Formula; Symmetry; System; Functional; Remark; Result; observed
V6FeAl; Pm-3; (201) surface; r²SCAN; -; surface energy per unit area 2.8 J m⁻²; -
Fe1 Li4 Nb1 O12 W2; P1, triclinic; -; HSE; -; theoretical band gap with SOC 3.68 eV; -
Al1 Ca16 O48 V15; P-1, triclinic; -; r2SCAN+U; -; formation energy per atom -3.0 eV per atom; -
Hf3 N1 Zr1; Cm, monoclinic; -; r²SCAN; -; "crystallographic density Dx 11.42 g/cm^3; E_compound − E_competing phases 7 meV/atom; cohesive energy per atom 6.75 eV per atom; N(EF) 0.50 per eV per atom"; -
Ba1 Be1 F1 O4 P1; Cc, monoclinic; -; G0W0 with the Bethe-Salpeter equation (from r2SCAN); estimated for the indirect exciton, with the direct one at 8.78 eV; theoretical optical energy gap from BSE on top of G0W0 8.53 eV; -
Al2 O9 Y4; P2_1/c, monoclinic; (011) facet; r²SCAN; -; surface energy per unit area 1.4 J m⁻²; -
O5 Sn2 Zn1; Cmcm, orthorhombic; -; r2SCANh; -; formation energy per atom -1.7 eV per atom; -
Bi2 In5 Te1; Cm, monoclinic; -; r2SCAN+rVV10; -; "crystallographic density Dx 7.99 g/cm^3; E_compound − E_competing phases 46 meV/atom; cohesive energy per atom 2.67 eV per atom; N(EF) 0.43 per eV per atom"; -
Al1 Ge3 Y2; Pnma, orthorhombic; -; r²SCAN; -; formation energy per atom -0.7 eV per atom; -
Ce1 Ga3 Pd2; P6/mmm, hexagonal; (11-20) facet; r²SCAN; -; surface energy per unit area 1.2 J m⁻²; -
Ag1 F3 Mg1; R-3c, rhombohedral; -; r²SCAN; -; formation energy per atom -2.8 eV per atom; -
Nb2 O15 Sb4; P2_1, monoclinic; -; an optimally tuned hybrid with spin-orbit coupling; -; theoretical VBM–CBM gap 4.2 eV; -
Hf3MoZn2; Cmmm; (021) surface; r²SCAN; -; WF 3.8 eV; -
B15 Ga1 Ni8 O32; P1, triclinic; -; r2SCAN+U; -; "maximum local magnetic moment 1.72 μ_B; magnetisation μ0M 0.00 T; energetic preference for ferromagnetism over the lowest-lying alternative ordering -6 meV per magnetic atom"; -
Cu6 S8 Se4 Sn3 Zn3; Cm, monoclinic; -; the study of doping limits (r2SCAN, against HSE06's band edges); -; "n-type Fermi-level pinning position below the conduction band edge 0.39 eV; p-type doping limit relative to the valence band maximum 0.07 eV"; -
O6 Pb1 Ti2; C2/m, monoclinic; (10-1) facet; band alignment (HSE06, as a correction to r2SCAN+rVV10); about 0.3 eV more on a face of like energy; HSE06 valence band offset Ev(rutile TiO2) − Ev(material) -0.14 eV; -
YCu4Si3; P4/mmm; -; r2SCAN with the RPA's correction; -; RPA-corrected average energy of a set of vacancies 1.49 eV; -
Ga3 Zr2; Fdd2, orthorhombic; -; r2SCAN+rVV10; -; V/N 18 Å³/atom; volume 17.85 Å³/atom (diffraction)
YSb24As7S48; Cm; no spin; r2SCAN+D4; -; formation energy per atom -0.3 eV per atom; -
Ir1 Zn1 Zr1; Cmcm, orthorhombic; -; GGA-PBEsol; -; "modulus of elasticity in shear 74 GPa; Young modulus 196 GPa"; -
Zr5InBi3; P63/mcm; -; r²SCAN; -; formation energy per atom -0.5 eV per atom; -
Hf15 O32 Zr1; Im-3m, cubic; -; r²SCAN; -; net magnetic moment μ 0.0 μB per atom; -
In1 Se3 Y1; Pnma, orthorhombic; -; r2SCAN+rVV10; -; "crystallographic density Dx 5.63 g/cm^3; E_compound − E_competing phases 84 meV/atom; cohesive energy per atom 4.37 eV per atom"; -
Ca2Pd2Ga; C2/c; -; r2SCAN+rVV10; -; "elongation ratio of the Wulff shape 1.05; flatness of the equilibrium crystal habit 1.043; dominant facet family's share of the equilibrium crystal shape (ECS) area 17 %; mean surface energy of the equilibrium morphology 1.14 J m⁻²; formation energy at a particle size of 5 nm -0.600 eV per atom; equilibrium crystal shape (ECS) sphericity Ψ 0.96"; -